Formula & Symmetry & System & Functional & Result & experiment \\
\hline
L12 Pt$_{3}$In & - & [001] axis strained uniaxially by +3.6% & vdW-DF3-opt1 & volume 16.2 Å³ per atom & unstrained Pt3In (Pm-3m): volume = 15.86 Å³/atom (diffraction) \\
ordered HgTe$_{0.25}$S$_{0.75}$ & P$\bar{4}$3m, no. 215 & - & SOGGA11 & bulk modulus K 35 GPa & - \\